Within LDA, a two-dimensional (2D) nanosheet of WSSe (space group P-3m1, trigonal) (thickness of 2 layers) is found to have a theoretical Eg of 1.0 eV. Experimentally, WSSe (P3m1) has an optical gap of 1.9 eV (film, 1 layer, 0 K, photoluminescence).

A Fe atom occupying an Al lattice site (Fe_Al) (next to 6 Al and 6 Ti) in Ti-Al compound TiAl2 (space group I4_1/amd, tetragonal) (on 1 of 16 sublattice sites) was studied in LDA, where its energy of substitution equals 0.5 eV.

Within PET-MAD-S 1.6 (machine-learned potential), the (110) surface plane of Si2CGe (space group Pmc2_1, orthorhombic) (6.0 Å slab) is found to have a specific surface energy of 1.1 J/m2.

Sb4SSe2Te3 (space group Cm, monoclinic) was studied in PBE+D3, where its volume equals 30 Å3/atom.

Within PBE0@PBE, the (111) surface plane of cesium tin iodide Cs2SnI6 (space group Fm-3m, cubic) (13.9 Å slab) is found to have an ionization potential of 6.8 eV. In the lab, Cs2SnI6 (Fm-3m) shows an ionisation energy of 5.92 eV (approximate value, X-ray photoelectron spectroscopy).

Within LDA, brownmillerite In2Sr2O5 (remark: doubtful: it includes the strain energy of another functional's geometry) is found to have a ΔHf of -2.4 eV atom⁻¹.

Ti4N4SO (space group Cm, monoclinic) was studied in r²SCAN, where its electron band mass equals 1.00 m_0.

Within PBE, the (11-20) surface plane of Ni-Cu-Al compound NiCu2Al4 (space group R3m, rhombohedral) (6.9 Å slab) is found to have an average nearest-neighbor distance of 2.528 Å, a distance between the top and bottom atomic planes of the slab of 5.721 Å and a smallest interatomic separation of 2.328 Å.

A neutral Se antisite on the Cd site (Se_Cd) (next to 3 Se and 1 Te) in Cd3Se2Te (space group Cmc2_1, orthorhombic) (calculated in a cell of 36 atoms) was studied in PBEsol+D3(BJ), where its theoretical width of the largest electronic gap close to EF equals 0.520 eV and its theoretical electronic gap between occupied and empty levels equals 0.520 eV.

Within PET-OMat-S (machine-learned potential), SrAl3Ga (space group I-4m2) is found to have a volume of 22 Å3/atom.

Within PET-OMat-S+D3(BJ) (machine-learned potential), a two-dimensional (2D) nanosheet of β-GaS (space group P6_3/mmc, hexagonal) (thickness of 3 layers) is found to have a cleavage energy of 0.3 J/m2.

Within PBE, the (11-20) surface plane of NiAs-type CrSb (space group P6_3/mmc, hexagonal) (6.0 Å slab) is found to have a specific surface energy of 1.1 J/m2.

Within MACE-MPA-0 (machine-learned potential), an Al atom occupying a Zn lattice site (Al_Zn) in magnesium zinc sulfide Mg3ZnS4 (space group P-6m2, hexagonal) (on 1 of 4 sublattice sites) is found to have an energy of substitution of 0.0 eV.

Within PBE, a sheet of Sn2SSe (space group Pmc21) (3 layers) (remark: doubtful) is found to have an ionization potential of 4.6 eV.

Within r²SCAN, a (010)-oriented film of scandium platinum silicide Sc2Pt3Si2 (thickness ≈ 13 Å, Hf substituted for the outermost Sc) is found to have a vacuum work function of 4.2 eV.

The (010) surface plane of Ag-Al compound AgAl3 (space group C2/m, monoclinic) (4.4 Å slab) was studied in PBE+D3(BJ), where its electronic DOS in a window of about ±0.2 eV centered on the Fermi energy equals 0.332 states/eV per atom.

A two-dimensional (2D) nanosheet of WCSe (space group Pmn2_1, orthorhombic) (1 ML) was studied in PBE+D3(BJ), where its electronic DOS in a window of about ±0.2 eV centered on the Fermi energy equals 0.469 states/eV per atom.

A neutral Mo vacancy (V_Mo) (site 4 of 4) in Mo4SSe7 (space group P3m1, trigonal) (calculated in a cell of 36 atoms) was studied in rev-vdW-DF2 (remark: doubtful: the moment doesn't fit the electron count, so bands are partly filled on this k-mesh), where its total spin magnetic moment of the cell equals 0.809 μB and its maximum atom-resolved spin moment equals 0.085 μB.

Within HSE06@PBE, the (001) surface plane of pyrite-type CdS2 (space group Pa-3, cubic) (6.3 Å slab) is found to have an ionization potential of 5.7 eV.

A neutral Zn vacancy (V_Zn) in ZnCdSeTe (space group P3m1, trigonal) (36-atom supercell, elemental reference states) was studied in PBEsol, where its E_form equals 2.5 eV.

Within PBEsol, the (100) surface plane of calcium nitride CaN2 (space group I4/mmm, tetragonal) (5.4 Å slab) is found to have a vacuum work function of 2.6 eV.

A neutral N vacancy (V_N) (site 2 of 2) in molybdenum nitride MoN (space group P31c, trigonal) (calculated in a cell of 48 atoms) was studied in LDA, where its average displacement of first-nearest-neighbor atoms away from the defect site equals 0.013 Å and its maximum atomic displacement in the host lattice equals 0.042 Å.

Within SevenNet-0 (machine-learned potential), the (100) surface of Sr2HfSnO6 (space group I4/m) (5.6 Å film) is found to have a specific surface energy of 0.9 J/m2.

A (110)-oriented film of indium antimonide InSb (thickness ≈ 14 Å, P substituted for the outermost Sb) was studied in LDA, where its ionization potential equals 4.9 eV.

The (100) surface plane of vanadium niobium oxide VNbO4 (space group P-42_1m, tetragonal) (4.7 Å slab) was studied in PBEsol, where its average nearest-neighbor distance equals 1.853 Å, its distance between the top and bottom atomic planes of the slab equals 4.457 Å and its smallest interatomic separation equals 1.832 Å.

Within r²SCAN, the (101) surface plane of Zr-Ni compound Zr2Ni (space group I4/mcm, tetragonal) (4.0 Å slab) (remark: doubtful: it includes the strain energy of another functional's geometry) is found to have a specific surface energy of 1.8 J/m2.

The (010) surface plane of Fe-Co compound Fe5Co (space group Cmmm, orthorhombic) (6.0 Å slab) was studied in MACE-MPA-0 (machine-learned potential), where its specific surface energy equals 2.4 J/m2.

Within LDA, a neutral Hf vacancy (V_Hf) (site 3 of 3) in HfSiC2 (space group P3m1, trigonal) (36-atom supercell, elemental reference states) (remark: doubtful: it includes the strain energy of another functional's geometry) is found to have an E_form of 8.6 eV.

The neutral Cu self-interstitial (Cu_i) in stannite ZnCu2GeS4 (32-atom supercell, elemental reference states) was studied in r²SCAN, where its E_form equals 2.3 eV.

Within r²SCAN, a neutral Hg antisite on the Cd site (Hg_Cd) (site 2 of 2) in cadmium mercury zinc telluride Cd2HgZnTe4 (space group P3m1, trigonal) (32-atom supercell, elemental reference states) is found to have an E_form of 0.8 eV.

Within EAM (force field), the Fe-Ni compound Fe4Ni (space group C2/m, monoclinic) is found to have a volume of 11 Å3/atom.

Within PBE, the (11-20) surface plane of Ag-Cu-Al compound AgCuAl2 (space group R3m, rhombohedral) (5.8 Å slab) is found to have an average nearest-neighbor distance of 2.564 Å, a distance between the top and bottom atomic planes of the slab of 4.325 Å and a smallest interatomic separation of 2.422 Å.